Calculated properties

Within HSE06+D3(BJ)-ATM, CdZnSeTe (R3m) ((10-10) in-plane biaxial strain of -3.6%) is found to have a calculated band-gap energy of 1.50 eV.
Pd3Cu3Sn2 (R-3m) was studied in revPBE, where its calculated band-gap energy equals 0.00 eV.
AlBC (P-6m2) was studied in PBE, where its calculated band-gap energy equals 0.00 eV.
ScGa2N3 (P3m1) was studied in HSE06, where its calculated band-gap energy equals 3.01 eV.
Within PBEsol, BaCaZr2O6 (Pmm2) is found to have a calculated band-gap energy of 3.35 eV.
MgCdZn2O4 (R3m) was studied in PBE+D3, where its calculated band-gap energy equals 0.56 eV.
InGaAl2N4 (Pm) (+1.5% biaxial strain in the (010) plane) was studied in HSE06@PBE, where its calculated band-gap energy equals 2.63 eV.
InAl3O6 (Cm) was studied in PBEsol, where its calculated band-gap energy equals 3.14 eV.
Within PBEsol, Mn2CoPt (P4/mmm) (lattice fixed to that of Mn2CoNi) is found to have a calculated band-gap energy of 0.00 eV.
TiWAs2 (Imm2) ((010) biaxial strain, ε∥ = +1%, ε⊥ = 0) was studied in HSEsol, where its calculated band-gap energy equals 0.00 eV.
Within PW91, MnCoNi2 (Pmmm) (-0.5% strain applied along the [001] axis) is found to have a calculated band-gap energy of 0.00 eV.
CuGaPCl (R3m) (+4.5% uniaxial deformation along [0001], cell otherwise fixed) was studied in GLLB-SC, where its calculated band-gap energy equals 2.38 eV.
LiIn3 (P63/mmc) was studied in optB86b-vdW, where its calculated band-gap energy equals 0.00 eV.
Within HSE06@PBE, Ga2TeSe (R3m) is found to have a calculated band-gap energy of 0.74 eV. In experiments on GaTe0.5Se0.5 (alloy, monoclinic, C2/m), the band gap is 1.8 eV (nanostructure, photoluminescence).
Within SCAN, NbP (niobium phosphide) (I41md) (+2% uniaxial deformation along [001], cell otherwise fixed) is found to have a calculated band-gap energy of 0.00 eV. Measurements on unstrained NbP (I41md) find a band gap of 0 eV (a metal, no gap).
BeZnSe2 (R3m) was studied in PBE+D3(BJ), where its calculated band-gap energy equals 2.35 eV.
Within HSE06, ordered Zr0.5Ti0.5O2 (Cmmm) ((100) in-plane biaxial strain of -1.6%) is found to have a calculated band-gap energy of 3.66 eV. Measurements on unstrained Zr0.5Ti0.5O2 (alloy, Pbcn) find a band gap of 3.65 eV (diffuse reflectance at room temperature).
Within LDA, Mn4Al11 (P-1) ((100) in-plane biaxial strain of +1.2%) is found to have a calculated band-gap energy of 0.00 eV.
tetradymite-type Sb2SeTe2 ((0001) in-plane biaxial strain of -0.8%) was studied in HSE06, where its calculated band-gap energy equals 0.00 eV. Measurements on unstrained Sb2SeTe2 (R-3m) find a band gap of 0.34 eV (296 K, optical transmission).
Be5Zn (P6/mmm) (on the lattice of Be5Sc) was studied in vdW-DF-cx, where its calculated band-gap energy equals 0.00 eV.
ordered Si0.5Ge0.5 (P3m1) was studied in PBEsol, where its calculated band-gap energy equals 0.28 eV. Experiment gives Si0.5Ge0.5 (alloy, amorphous) an optical gap of 1.45 eV (film, hydrogenated a-Si,Ge:H, about 50 at.% Ge, glow discharge, Tauc plot).
ordered Hg0.5Zn0.5S (P3m1) was studied in GW (G0W0@PBE), where its calculated band-gap energy equals 0.91 eV.
Within PBEsol, FeNiSn2 (P6/mmm) (at 12 gigapascals) is found to have a calculated band-gap energy of 0.00 eV.
WMoS2Se2 (P-6m2) ((0001) in-plane biaxial strain of -3%) was studied in PBE+D3(BJ), where its calculated band-gap energy equals 0.73 eV. In the lab, WMoS2Se2 (alloy, P63/mmc) shows an optical gap of 1.74 eV (nanostructure, UV-Vis absorbance).